Simulation summary

crystal; symmetry; method; volume [Å³/atom]; observed
CuAl2-type Ta2Ni; I4/mcm; EAM (force field); 15; volume 15.69 Å³/atom (diffraction)